Calculations on ZrGe3Si2N8 (space group No. 5) with PET-MAD-S 1.6 (machine-learned potential) yield a Voigt–Reuss–Hill shear modulus of 96.70 GPa and a VRH-averaged elastic modulus E of 247.8 GPa.
With PET-OMat-S (machine-learned potential), we obtain for AlGaAuP3 (space group No. 156) a Voigt–Reuss–Hill shear modulus of 28.27 GPa, a VRH-averaged elastic modulus E of 75.76 GPa, an elastic stiffness c11 of 125.7 GPa, an elastic stiffness c12 of 56.56 GPa, an elastic stiffness c13 of 52.15 GPa and an elastic stiffness c33 of 136.6 GPa.
With rigid-ion Morse (force field), we obtain for Ba3ZrSn2O9 (space group P4/mmm) a Voigt–Reuss–Hill shear modulus of 97.14 GPa, a VRH-averaged elastic modulus E of 243.1 GPa, a Poisson's ratio (Voigt–Reuss–Hill average) of 0.251, a polycrystalline longitudinal elastic wave velocity vl of 6.535 km/s, a transverse elastic wave velocity in the polycrystal of 3.767 km/s and a Debye temperature ΘD from the average sound velocity of 513.0 K.
In the lab, InSb (F-43m) shows a shear modulus of 22.1 GPa (isotropic average of measured elastic constants), a Young's modulus of 61.9 GPa (zincblende, isotropic polycrystal average), a C11 of 67 GPa (zincblende, single crystal, 298 K, adiabatic), a C12 of 36.45 GPa (single crystal, 300 K), a C44 of 30.19 GPa (zincblende, single crystal, 298 K, adiabatic) and a Poisson's ratio of 0.298 (isotropic average of measured elastic constants). With optB86b-vdW, we obtain for zincblende InSb a Voigt–Reuss–Hill shear modulus of 18.73 GPa, a VRH-averaged elastic modulus E of 48.55 GPa, an elastic stiffness c11 of 56.12 GPa, an elastic stiffness c12 of 31.46 GPa, an elastic stiffness c44 of 24.79 GPa and a Poisson's ratio (Voigt–Reuss–Hill average) of 0.296.
Calculations on HfZn2SiO6 (space group No. 146) with MACE-MPA-0 (machine-learned potential) yield a Voigt–Reuss–Hill shear modulus of 99.49 GPa, a VRH-averaged elastic modulus E of 256.9 GPa, an elastic stiffness c11 of 389.7 GPa, an elastic stiffness c12 of 164.5 GPa, an elastic stiffness c13 of 132.9 GPa and an elastic stiffness c33 of 256.0 GPa.
As measured, CdS (P63mc) has a shear modulus of 15 GPa. As measured, CdS (hexagonal, P63mc) has a Young's modulus of 42 GPa (polycrystal, 293 K). Calculations on cubic CdS (space group No. 216) with DFT (PBEsol) yield a Voigt–Reuss–Hill shear modulus of 17.54 GPa, a VRH-averaged elastic modulus E of 48.03 GPa, an elastic stiffness c11 of 74.09 GPa, an elastic stiffness c12 of 54.82 GPa and an elastic stiffness c44 of 26.18 GPa.
With SevenNet-0 (machine-learned potential), we obtain for Fe6NbSi6 (space group No. 191) a Voigt–Reuss–Hill shear modulus of 55.89 GPa, a VRH-averaged elastic modulus E of 153.3 GPa, an elastic stiffness c11 of 287.8 GPa, an elastic stiffness c12 of 168.6 GPa, an elastic stiffness c13 of 128.2 GPa and an elastic stiffness c33 of 366.2 GPa.
With DFT-LDA, we obtain for anti-K2NiF4-type Ca4Sb2O a Voigt–Reuss–Hill shear modulus of 38.83 GPa, a VRH-averaged elastic modulus E of 94.83 GPa, an elastic stiffness c11 of 120.5 GPa, an elastic stiffness c12 of 26.16 GPa and an elastic stiffness c13 of 28.37 GPa.
Calculations on MnCaSSe (space group No. 160) with PET-OMat-S (machine-learned potential) (remark: not the ground state) yield a Voigt–Reuss–Hill shear modulus of 28.76 GPa, a VRH-averaged elastic modulus E of 74.56 GPa, an elastic stiffness c11 of 98.68 GPa, an elastic stiffness c12 of 45.95 GPa, an elastic stiffness c13 of 39.86 GPa and an elastic stiffness c33 of 100.4 GPa.
With MACE-MPA-0+D3(BJ) (machine-learned potential), we obtain for ZrSSe (space group No. 156) a Voigt–Reuss–Hill shear modulus of 22.56 GPa, a VRH-averaged elastic modulus E of 55.78 GPa, an elastic stiffness c11 of 126.8 GPa, an elastic stiffness c12 of 22.84 GPa, an elastic stiffness c13 of 8.14 GPa and an elastic stiffness c33 of 39.19 GPa.
Calculations on In8N7Sb (space group Cm) with SevenNet-l3i5 (machine-learned potential) yield a Voigt–Reuss–Hill shear modulus of 30.75 GPa and a VRH-averaged elastic modulus E of 83.84 GPa.
Calculations on AlCuCoIr (space group No. 216) with MACE-MPA-0 (machine-learned potential) yield a Voigt–Reuss–Hill shear modulus of 68.46 GPa, a VRH-averaged elastic modulus E of 183.8 GPa, an elastic stiffness c11 of 234.1 GPa, an elastic stiffness c12 of 173.8 GPa, an elastic stiffness c44 of 117.3 GPa and a Poisson's ratio (Voigt–Reuss–Hill average) of 0.342.
Calculations on InBNAs (space group No. 156) with DFT (PBE) yield a Voigt–Reuss–Hill shear modulus of 62.34 GPa, a VRH-averaged elastic modulus E of 157.1 GPa, an elastic stiffness c11 of 205.8 GPa, an elastic stiffness c12 of 61.85 GPa, an elastic stiffness c13 of 40.58 GPa and an elastic stiffness c33 of 289.6 GPa.
With MACE-MPA-0 (machine-learned potential), we obtain for NbP (space group No. 225) a Voigt–Reuss–Hill shear modulus of 77.17 GPa, a VRH-averaged elastic modulus E of 195.1 GPa, an elastic stiffness c11 of 374.0 GPa, an elastic stiffness c12 of 19.58 GPa and an elastic stiffness c44 of 40.81 GPa.
With SevenNet-0 (machine-learned potential), we obtain for CoPtFe2 (space group No. 65) a Voigt–Reuss–Hill shear modulus of 61.66 GPa, a VRH-averaged elastic modulus E of 151.1 GPa, a Poisson's ratio (Voigt–Reuss–Hill average) of 0.225, a polycrystalline longitudinal elastic wave velocity vl of 3.786 km/s, a transverse elastic wave velocity in the polycrystal of 2.255 km/s and a Debye temperature ΘD from the average sound velocity of 320.1 K.
Calculations on ZnSrF4 (space group No. 36) with PET-MAD-S 1.6 (machine-learned potential) yield a Voigt–Reuss–Hill shear modulus of 28.38 GPa, a VRH-averaged elastic modulus E of 75.25 GPa, a Poisson's ratio (Voigt–Reuss–Hill average) of 0.326, a polycrystalline longitudinal elastic wave velocity vl of 4.866 km/s, a transverse elastic wave velocity in the polycrystal of 2.474 km/s and a Debye temperature ΘD from the average sound velocity of 345.2 K.
Calculations on B1 TiO with MACE-MPA-0 (machine-learned potential) yield a Voigt–Reuss–Hill shear modulus of 70.86 GPa, a VRH-averaged elastic modulus E of 191.8 GPa, an elastic stiffness c11 of 351.2 GPa, an elastic stiffness c12 of 150.8 GPa, an elastic stiffness c44 of 56.04 GPa and a Poisson's ratio (Voigt–Reuss–Hill average) of 0.353.
In the lab, AlAs (F-43m) shows a shear modulus of 42.4 GPa, a Young's modulus of 116 GPa, a Poisson's ratio of 0.27 and a longitudinal speed of sound of 5.7 km/s (approximate, derived from GaAs/AlAs superlattice line frequencies with elastic model, along growth axis, Raman folded acoustic phonons). Calculations on NiAs-type AlAs (space group P63/mmc) with GFN1-xTB (tight binding) (remark: doubtful: it relaxed to a cell whose proportions differ from the given one's by over 8%) yield a Voigt–Reuss–Hill shear modulus of 26.08 GPa, a VRH-averaged elastic modulus E of 70.97 GPa, a total energy with respect to the Pa-3 structure of -59.52 meV per atom, a Poisson's ratio (Voigt–Reuss–Hill average) of 0.361, a polycrystalline longitudinal elastic wave velocity vl of 4.868 km/s and a transverse elastic wave velocity in the polycrystal of 2.272 km/s.
Calculations on cubic Na3PS4 with MACE-MPA-0+D3(BJ) (machine-learned potential) yield a Voigt–Reuss–Hill shear modulus of 9.22 GPa, a VRH-averaged elastic modulus E of 25.14 GPa, an elastic stiffness c11 of 56.70 GPa, an elastic stiffness c12 of 17.67 GPa, an elastic stiffness c44 of 5.29 GPa and a Poisson's ratio (Voigt–Reuss–Hill average) of 0.363.
With MACE-MPA-0 (machine-learned potential), we obtain for YNbO4 (space group Cmmm) a Voigt–Reuss–Hill shear modulus of 68.54 GPa, a VRH-averaged elastic modulus E of 180.0 GPa, a Poisson's ratio (Voigt–Reuss–Hill average) of 0.313, a polycrystalline longitudinal elastic wave velocity vl of 7.143 km/s, a transverse elastic wave velocity in the polycrystal of 3.724 km/s and a Debye temperature ΘD from the average sound velocity of 517.6 K.
With SevenNet-0 (machine-learned potential), we obtain for Mn3MgSe4 (space group No. 115) a Voigt–Reuss–Hill shear modulus of 12.14 GPa, a VRH-averaged elastic modulus E of 33.74 GPa, a maximum phonon frequency at Γ (simulation cell) of 244.4 cm^-1, a Poisson's ratio (Voigt–Reuss–Hill average) of 0.390, a polycrystalline longitudinal elastic wave velocity vl of 4.119 km/s and a transverse elastic wave velocity in the polycrystal of 1.752 km/s.
As measured, H2MgO2 (P-3m1) has a shear modulus of 33.4 GPa (Brillouin elastic constants), a C11 of 156.7 GPa (brucite, trigonal, single crystal, 300 K, Brillouin scattering), a C12 of 44.4 GPa (brucite (CdI2-type, trigonal), single crystal, 300 K, Brillouin spectroscopy) and a C13 of 12 GPa (brucite, trigonal, single crystal, 300 K, Brillouin scattering). With rVV10, we obtain for brucite (H2MgO2) a Voigt–Reuss–Hill shear modulus of 41.77 GPa, a VRH-averaged elastic modulus E of 101.1 GPa, an elastic stiffness c11 of 164.8 GPa, an elastic stiffness c12 of 47.58 GPa and an elastic stiffness c13 of 17.15 GPa.
Calculations on L12-ordered Pt3Cu with PET-OMat-S (machine-learned potential) yield a Voigt–Reuss–Hill shear modulus of 67.07 GPa, a VRH-averaged elastic modulus E of 182.4 GPa, an elastic stiffness c11 of 273.2 GPa, an elastic stiffness c12 of 187.9 GPa and an elastic stiffness c44 of 90.90 GPa.
With MACE-MPA-0+D3(BJ) (machine-learned potential), we obtain for Ca4Se3Te (space group Cm) a Voigt–Reuss–Hill shear modulus of 5.30 GPa and a VRH-averaged elastic modulus E of 15.06 GPa.